DFT results

DFT-r2SCAN run on Ti2AlC (space group No. 166) finished: largest local moment = 0.38 μB, magnetic polarization J = 0.00 T, spin polarization ratio at the Fermi energy (absolute value) = 0.00 %, energetic preference for ferromagnetism over the lowest-lying alternative ordering = -6 meV per magnetic atom
DFT-r2SCAN run on TaVAl2B8 (space group No. 51) finished: largest local moment = 0.78 μB, magnetic polarization J = 0.00 T, spin polarization ratio at the Fermi energy (absolute value) = 0.00 %, energetic preference for ferromagnetism over the lowest-lying alternative ordering = -36 meV per magnetic atom
DFT-r2SCAN run on LaFe2Al3 (space group No. 191) (remark: the magnetic order is undecided) finished: largest local moment = 2.70 μB, magnetic polarization J = 0.60 T, spin polarization ratio at the Fermi energy (absolute value) = 50 %
DFT-r2SCAN run on UCo3B2 (space group P6/mmm) finished: largest local moment = 1.69 μB, magnetic polarization J = 0.30 T, spin polarization ratio at the Fermi energy (absolute value) = 17 %, energetic preference for ferromagnetism over the lowest-lying alternative ordering = 32 meV per magnetic atom
r2SCAN+rVV10 run on CoZr16Br31 (space group No. 160) (remark: the magnetic order is undecided) finished: largest local moment = 1.72 μB, magnetic polarization J = 0.02 T, energetic preference for ferromagnetism over the lowest-lying alternative ordering = 0.0 meV per magnetic atom
r2SCAN+U+rVV10 run on LiNbO3-type gallium ferrite (space group No. 161) finished: largest local moment = 3.92 μB, magnetic polarization J = 0.00 T, energetic preference for ferromagnetism over the lowest-lying alternative ordering = -151 meV per magnetic atom [experimental value: FeGaO3 (Pna21): ordered moment = 3.9 μB (for Fe, Fe1 site); FeGaO3 (orthorhombic Pc2_1n, Pna21): saturation moment per atom = 0.09 μB (ceramic, 5 K, vibrating sample magnetometry)]
DFT-r2SCAN run on Ru2AlGe2 (space group I4/mmm) finished: largest local moment = 0.50 μB, magnetic polarization J = 0.17 T, spin polarization ratio at the Fermi energy (absolute value) = 91 %, energetic preference for ferromagnetism over the lowest-lying alternative ordering = 10 meV per magnetic atom
DFT-r2SCAN run on Mn2FeGaAl2 (space group No. 123) (remark: the magnetic order is undecided) finished: largest local moment = 3.28 μB, magnetic polarization J = 0.00 T, spin polarization ratio at the Fermi energy (absolute value) = 0.00 %, energetic preference for ferromagnetism over the lowest-lying alternative ordering = -42 meV per magnetic atom
DFT-r2SCAN run on SrCa3Ni13 (space group No. 160) finished: largest local moment = 0.59 μB, magnetic polarization J = 0.24 T, spin polarization ratio at the Fermi energy (absolute value) = 56 %, energetic preference for ferromagnetism over the lowest-lying alternative ordering = 5 meV per magnetic atom
r2SCAN+U run on MgTi2O4 (space group I41/a) finished: largest local moment = 0.66 μB, magnetic polarization J = 0.00 T, energetic preference for ferromagnetism over the lowest-lying alternative ordering = -10 meV per magnetic atom
r2SCAN+U run on MgNiSiO4 (space group P4122) finished: largest local moment = 1.69 μB, magnetic polarization J = 0.00 T, energetic preference for ferromagnetism over the lowest-lying alternative ordering = -3 meV per magnetic atom
DFT-r2SCAN run on TiTa2N5 (space group Cmcm) (remark: the magnetic order is undecided) finished: largest local moment = 0.13 μB, magnetic polarization J = 0.07 T, spin polarization ratio at the Fermi energy (absolute value) = 36 %, energetic preference for ferromagnetism over the lowest-lying alternative ordering = 1 meV per magnetic atom